First-principles data

We ran r²SCAN on Fe3Ir4Ga (space group #123) and found that its max. atomic moment is 3.43 μB, its saturation magnetisation μ_0M_s is 0.52 T, its absolute spin polarisation at the Fermi level is 2 % and its min(E_non-FM) − EFM is -80 meV per magnetic atom.
When triclinic WO3 (space group P-1) is calculated with r²SCAN, the average volume per atom is 13.4 Å³/atom. Measurements on WO3 (P-1) find a volume of 13.19 Å³/atom (diffraction).
When La4Co3RhGe4 (space group P-42m) is calculated with r²SCAN, the E_f is -0.68 eV per atom.
We ran r²SCAN on Hf4PtSi5 (space group #59) and found that its calculated density is 10.73 g cm⁻³, its energy relative to the most stable decomposition products is 43 meV atom⁻¹, its cohesive energy (E_coh) is 6.27 eV per atom and its DOS(EF) is 0.26 per eV per atom.
When HgGaTeSeI (space group #8) is calculated with AFQMC on cohesion (against r²SCAN+rVV10), the auxiliary-field quantum Monte Carlo correction to the cohesive energy is -0.09 eV per atom.
We ran r²SCAN on Sr2ZnGeS5 (space group #129) and found that its E_f is -1.21 eV per atom.
We ran r²SCAN on Sc3O5 (space group #1) and found that its computed band gap is 0.98 eV.
When Cu2Be2O5 (space group #164) is calculated with r²SCAN, the net magnetization is 0.00 μ_B/atom.
When AuGe2BO6 (space group #1) is calculated with r²SCAN, the E_f is -1.68 eV per atom.
We ran GGA-PBEsol on Ti17CrO3 (space group #160) and found that its shear modulus is 49 GPa and its elastic modulus is 131 GPa.
When Ti3OsIr (space group #63) is calculated with r²SCAN, the bulk elastic modulus is 217 GPa.
We ran HSE06+D3 on Bi2CuInO6 (space group #61) and found that its computed direct band gap is 1.61 eV and its calculated density is 8.66 g cm⁻³.
When W2S5 (space group #15) is calculated with r²SCAN+rVV10, the calculated density is 6.63 g cm⁻³, the energy relative to the most stable decomposition products is 358 meV atom⁻¹, the cohesive energy (E_coh) is 5.02 eV per atom and the DOS(EF) is 0.37 per eV per atom.
We ran r²SCAN on Y2Mg2O5 (space group #164) and found that its calculated density is 4.50 g cm⁻³ and its cohesive energy (E_coh) is 6.26 eV per atom.
We ran r²SCAN+rVV10 on LaNi2Au3Sb4 (space group Pc) and found that its calculated density is 10.48 g cm⁻³, its energy relative to the most stable decomposition products is 72 meV atom⁻¹ and its DOS(EF) is 0.37 per eV per atom.
When Sn2GeO4 (space group #13) is calculated with r²SCAN+rVV10, the average volume per atom is 15.0 Å³/atom.
When SrCdS2 (space group P63mc) is calculated with r²SCAN, the net magnetization is 0.00 μ_B/atom.
We ran r²SCAN on RhHfO2(BO3) (space group #33) and found that its E_f is -2.49 eV per atom.
We ran r²SCAN on BiCu3Fe4O12 (space group R-3) and found that its E_f is -1.24 eV per atom.
When Fe2SBr2 (space group #12) is calculated with r²SCAN, the net magnetization is 0.00 μ_B/atom.
We ran r²SCAN+rVV10 on CuZnCoFeS4 (space group #7) and found that its calculated density is 4.24 g cm⁻³, its energy relative to the most stable decomposition products is 35 meV atom⁻¹ and its cohesive energy (E_coh) is 4.10 eV per atom.
We ran r²SCAN+rVV10 on 1T-SnS2 and found that its exfoliation energy normalised by in-plane area is 16.1 meV/Å².
We ran r²SCAN on CaNiN2 (space group Pm) and found that its net magnetization is 0.00 μ_B/atom.
We ran r²SCAN+U on InTiF4 (space group #62) and found that its calculated density is 4.06 g cm⁻³ and its energy relative to the most stable decomposition products is 16 meV atom⁻¹.